* ordered Mg0.5Cd0.5S (space group R3m), uniaxial strain ε = -0.5% along [0001]: revTPSS average volume per atom 24.2 Å³ per atom
* AlB3N3Sb (space group R3m): PBEsol average volume per atom 9.8 Å³ per atom
* GaZn2Ag4 (space group Cmmm): PBEsol average volume per atom 16.6 Å³ per atom
* ordered WGe0.5Si1.5 (space group Amm2): r2SCAN+rVV10 average volume per atom 13.7 Å³ per atom
* ZrTiSe4 (space group P2/m), +1.5% biaxial strain in the (100) plane: vdW-DF2 average volume per atom 27.4 Å³ per atom; vs experimental value: unstrained ZrTiSe4 (P2/m): volume = 23.13 Å³/atom (diffraction)
* Zr4O (space group Pm-3m): r2SCAN+SOC average volume per atom 18.8 Å³ per atom
* Y2SiS (space group R-3m): r2SCAN average volume per atom 23.4 Å³ per atom
* chalcopyrite Ga0.5Al0.5N: PET-OMat-S+D3(BJ) (machine-learned potential) average volume per atom 11.0 Å³ per atom
* Sr2Sn4SbAs3 (space group Cm): PET-OMAD-S (machine-learned potential) average volume per atom 28.2 Å³ per atom
* AuRb5I4 (space group I4/mmm), +0.5% (001) biaxial strain: r2SCAN average volume per atom 49.7 Å³ per atom
* Ni4CuAl3 (space group P4/mmm): MACE-MPA-0 (machine-learned potential) average volume per atom 11.8 Å³ per atom
* CsHF (space group C2/m), at 1.5 GPa: SOGGA average volume per atom 19.9 Å³ per atom
* Al4Ga2Sb5As (space group R3): MACE-MPA-0 (machine-learned potential) average volume per atom 28.6 Å³ per atom
* zincblende cadmium telluride (space group F-43m): r2SCAN average volume per atom 35.3 Å³ per atom; vs experimental value: volume = 34.01 Å³/atom (diffraction)
* Pd2AuSn2 (space group P-3m1): PET-OMat-S (machine-learned potential) average volume per atom 20.4 Å³ per atom
* AuLiH2 (space group R-3m): WC average volume per atom 10.3 Å³ per atom
* H3SBr (space group R3m), uniaxial strain ε = +1.5% along [1-100]: HSE06+D3 average volume per atom 15.8 Å³ per atom
* Pb2GeSi (space group I212121): PBEsol average volume per atom 30.1 Å³ per atom
* CsK2I3 (space group P-3m1): WC average volume per atom 46.9 Å³ per atom
* W7Ta (space group P4/mmm): PET-OMAD-S (machine-learned potential) average volume per atom 15.9 Å³ per atom
* TlCaSeI (space group R3m): rVV10 average volume per atom 34.1 Å³ per atom
* Al4YSr (space group I-4m2): OFR2 average volume per atom 24.4 Å³ per atom
* Ga6Se5S (space group P3m1), under an applied pressure of 6 GPa: MACE-MPA-0+D3(BJ) (machine-learned potential) average volume per atom 21.1 Å³ per atom
* CrMoSi3C5 (space group R3m): PBEsol average volume per atom 10.9 Å³ per atom